Computed values

litharge (PbO) by DFT (LDA) => calculated energy band gap 0.98 eV; vs lab value: band gap 1.92 eV (α-PbO litharge, tetragonal)
TiTaAl6 (#65), (010) in-plane biaxial strain of -1.5% by LAK => calculated energy band gap 0.00 eV
PbZnGeSe4 (I-4), on the lattice of PbZnSiSe4 by DFT-r2SCAN => calculated energy band gap 0.83 eV
AlGa5P6 (#8) by DFT-r2SCAN => calculated energy band gap 1.89 eV
Lu2Si2O7 (C2/m), on the lattice of Sc2Si2O7 by B3LYP => calculated energy band gap 7.16 eV; vs lab value: unstrained Lu2Si2O7 (C2/m): optical gap 7.15 eV (10 K, exciton peak in synchrotron VUV luminescence excitation)
YLuSc2O6 (#187) by r2SCAN0 => calculated energy band gap 5.93 eV
FeTaO4 (#22) by DFT-PBEsol => calculated energy band gap 0.99 eV
Ge2Sn (#156) by r2SCAN+rVV10 => calculated energy band gap 0.00 eV
Sb2Te3 (C2/c), at 2 GPa by HSEsol => calculated energy band gap 0.00 eV; vs lab value: Sb2Te3 (rhombohedral tetradymite-type, R-3m) at ambient pressure: band gap 0.26 eV (4.2 K, tunnelling spectroscopy)
LaH3 (#225), uniaxial [110] strain of -1% by DFT-r2SCAN (remark: doubtful: so small a gap may close between the k-points) => calculated energy band gap 0.07 eV; vs lab value: unstrained LaH3 (Fm-3m): optical gap 1.87 eV
RuCoNi (#12) by DFT-r2SCAN => calculated energy band gap 0.00 eV
tetragonal PbTiO3 (#99), uniaxial [001] strain of +1.2% by DFT-PBE => calculated energy band gap 2.00 eV
Sb4OSe4Te (Cm) by DFT-HSE06 (remark: doubtful: the step to a band edge, which was taken from another method's bands, may not hold here) => calculated energy band gap 0.00 eV
BaB2ZrO6 (#148), (0001) in-plane biaxial strain of -3% by TPSS => calculated energy band gap 4.96 eV
ZrO2 (#29) by HSE06@PBE => calculated energy band gap 5.90 eV; vs lab value: ZrO2 (phase not stated): band gap 5.8 eV (indirect)
Mn4O3S3 (#155), (0001) in-plane biaxial strain of +3% by HSEsol (remark: doubtful: the step to a band edge, which was taken from another method's bands, may not hold here) => calculated energy band gap 0.78 eV
O1-NiO2, (0001) in-plane biaxial strain of +0.75% by DFT-HSE06 => calculated energy band gap 2.27 eV
CuAl3 (#65) by WC => calculated energy band gap 0.00 eV
AlBN2 (#187), in the unit cell of GaBN2 by rev-vdW-DF2 => calculated energy band gap 2.37 eV
Ga2PAs (#156), pressurized to 4.5 GPa by GW (G0W0@PBEsol) => calculated energy band gap 1.68 eV; vs lab value: GaP0.5As0.5 (alloy, F-43m) at ambient pressure: band gap 2.05 eV
MgTl2N2 (R-3m) by DFT-PBE => calculated energy band gap 0.00 eV
GaAlO3 (P21), -0.75% uniaxial strain along [100] by DFT-PBE => calculated energy band gap 3.18 eV; vs lab value: GaAlO3 (alloy, R-3c): band gap 6.45 eV (film, XPS energy-loss onset)
Ba2LaRuO6 (#2), pressurized to 5 GPa by RPBE => calculated energy band gap 0.26 eV
MoTe2, 2D form by PW91 => calculated energy band gap 1.06 eV